{"formula": "niggliite (PtSn)", "xc": "PBEsol", "V/N [Å^3/atom]": 20.0, "experiment": "volume = 19.91 Å³/atom (diffraction)"}
{"formula": "CoNi2Si6", "sg": "Immm, no. 71", "xc": "PET-OMat-S (machine-learned potential)", "V/N [Å^3/atom]": 13.0}
{"formula": "ordered In0.2Ga0.8N", "sg": "C2/m, no. 12", "xc": "PBEsol", "V/N [Å^3/atom]": 10.0}
{"formula": "ordered Hf0.5Ti0.5O2", "sg": "Pmmm, no. 47", "xc": "PBE", "V/N [Å^3/atom]": 11.7}
{"formula": "RuCoSi2", "sg": "P4/mmm, no. 123", "xc": "SevenNet-0 (machine-learned potential)", "V/N [Å^3/atom]": 11.8}
{"formula": "Sn5S7Se3", "sg": "Cm", "xc": "PET-OMAD-S+D3(BJ) (machine-learned potential)", "V/N [Å^3/atom]": 21.9}
{"formula": "In3PAs2", "sg": "P3m1, no. 156", "xc": "SevenNet-l3i5 (machine-learned potential)", "V/N [Å^3/atom]": 28.6}
{"formula": "ScAgSn", "sg": "P-62m, no. 189", "xc": "SevenNet-0 (machine-learned potential)", "V/N [Å^3/atom]": 21.8, "experiment": "volume = 20.94 Å³/atom (293 K, diffraction)"}
{"formula": "In2Al8P5Sb5", "sg": "Cm, no. 8", "xc": "MACE-MPA-0 (machine-learned potential)", "V/N [Å^3/atom]": 25.7}
{"formula": "Ca6SiGeO2", "sg": "Imm2", "xc": "PBEsol", "V/N [Å^3/atom]": 20.3}
{"formula": "Mn4S5O3", "sg": "Pm, no. 6", "xc": "PBEsol", "remark": "not the ground state", "V/N [Å^3/atom]": 14.1}
{"formula": "Hf2ZrS6", "sg": "R-3, no. 148", "xc": "CHGNet 0.3.0+D3(BJ) (machine-learned potential)", "V/N [Å^3/atom]": 22.2}
{"formula": "ordered In0.5Ga0.5As", "sg": "C2, no. 5", "xc": "MACE-MPA-0 (machine-learned potential)", "V/N [Å^3/atom]": 26.7}
{"formula": "3R-CuInO2", "xc": "r2SCAN", "V/N [Å^3/atom]": 13.7, "experiment": "volume = 13.60 Å³/atom (diffraction)"}
{"formula": "Sn3GeS5Se3", "sg": "P1, no. 1", "xc": "PBEsol", "V/N [Å^3/atom]": 23.4}
{"formula": "ScNbSe4", "sg": "P2/m", "xc": "PBE+D3(BJ)", "V/N [Å^3/atom]": 22.1}